First-principles data

| compound | space group | system | method | remark | atomic volume [Å3/atom] | measured |
|---|---|---|---|---|---|---|
| tetragonal LaLuCu2O2S2 | P4mm | - | DFT (r2SCAN) | - | 15.7 | - |
| monoclinic LaBi2Sb | C2/m | - | hybrid DFT (HSE06) | - | 30.1 | - |
| orthorhombic KLi2Bi | Pmmn | - | DFT (r2SCAN) | - | 29.1 | - |
| orthorhombic ordered Ga0.6Al0.4As0.2Sb0.8 | Imm2 | -1.5% uniaxial strain along [010] | PET-OMat-S (machine-learned potential) | - | 28.5 | - |
| tetragonal ordered Cs0.5Na0.5MgAs0.75P0.25 | I4mm | - | DFT (r2SCAN) | - | 28.7 | - |
| trigonal ordered NbS1.25Se0.75 | P3m1 | - | r²SCAN+D3(BJ) | - | 20.6 | - |
| Sn2S3Te | Pmn21 | - | rVV10 | - | 26.6 | - |
| stannite-type Cu2CdSiTe4 | - | -2% uniaxial strain along [100] | hybrid DFT (HSE06) | - | 28.1 | - |
| Cu2ZnSnSe4 | I-42m | - | r²SCAN+SOC | - | 23.1 | volume = 22.93 Å³/atom (diffraction) |
| Hf2Sn | P63/mmc | - | PET-OMat-S (machine-learned potential) | - | 21.7 | - |
| orthorhombic AuC4N3 | Ima2 | - | PET-OMAD-S+D3(BJ) (machine-learned potential) | doubtful: it relaxed to a cell whose proportions differ from the given one's by over 8% | 15.0 | - |
| cubic Pb7SnS8 | Fm-3m | - | DFT (LDA) | - | 24.3 | - |
| triclinic Ag2LiInBr2Cl4 | P1 | - | DFT-PBEsol | - | 24.4 | - |
| hexagonal VNiAs | P-62m | - | DFT-PBEsol | - | 12.6 | - |
| CsRbK2ZnSb2 | R3m | - | DFT (r2SCAN) | - | 47.3 | - |
| monoclinic PtGa2S4 | C2/m | - | r²SCAN+rVV10 | - | 20.3 | - |
| orthorhombic CsRb2MgI5 | Immm | - | DFT-PBEsol | - | 44.9 | - |
| trigonal Ga2AlAsSb2 | P3m1 | +2.25% uniaxial strain along [0001] | hybrid DFT (HSE06) | - | 27.5 | - |
| Y3Rh2Ag | P4/mmm | -1.5% biaxial strain in the (001) plane | hybrid DFT (HSE06) | - | 21.1 | - |
| Mg3SnO | Pm-3m | - | TPSS | - | 16.8 | - |
| rhombohedral ordered Ge0.25Si0.75 | R3m | - | DFT (r2SCAN) | - | 20.7 | - |
| cubic CoGaGe | F-43m | - | DFT-PBEsol | - | 14.4 | - |
| rhombohedral Ni2PdPt3Sb6 | R-3 | - | r²SCAN+rVV10 | - | 19.4 | - |
| monoclinic CaTa2O6 | C2/m | - | MACE-MPA-0 (machine-learned potential) | - | 14.2 | CaTa2O6 (Pnma): volume = 12.41 Å³/atom (diffraction) |
| cubic CoGaSn | F-43m | - | SevenNet-l3i5 (machine-learned potential) | - | 17.6 | - |
| A15 Ta3Au | Pm-3n | - | SevenNet-l3i5 (machine-learned potential) | - | 18.1 | volume = 17.78 Å³/atom (diffraction) |
| rhombohedral In3Ga2Tl2P7 | R3m | - | DFT-PBEsol | - | 24.3 | - |
| tetragonal MgAg2GeO4 | I-4 | - | DFT (LDA) | - | 13.1 | - |
| rhombohedral ordered ZnS0.8Te0.2 | R3m | - | PET-MAD-S 1.6 (machine-learned potential) | - | 21.3 | - |
| tetragonal Si3GeSn2 | I-4m2 | +2% biaxial strain in the (001) plane | DFT-PBEsol | - | 25.5 | - |
| orthorhombic ordered Hg0.25Cd0.75Se0.5Te0.5 | Cmm2 | - | DFT (r2SCAN) | - | 32.1 | - |
| AlGa5N6 | R3 | - | DFT (LDA) | - | 10.9 | - |